Computed values

monoclinic In₂GaAlO₆ [Cm] by PBE → lowest optical phonon frequency at Γ (imaginary shown as negative) 59.06 cm^-1
tetragonal CaCo₂P₂ [I4/mmm] by PBE → ρ_calc 5.136 g/cm3, mean nearest-neighbor separation 2.389 Å, cell length a 3.853 Å, c-axis lattice parameter 9.578 Å, ⟨d⟩ from the Ca site to its 22 NNs 3.230 Å [experiment: a = 3.857 Å (270 K, neutron powder diffraction)]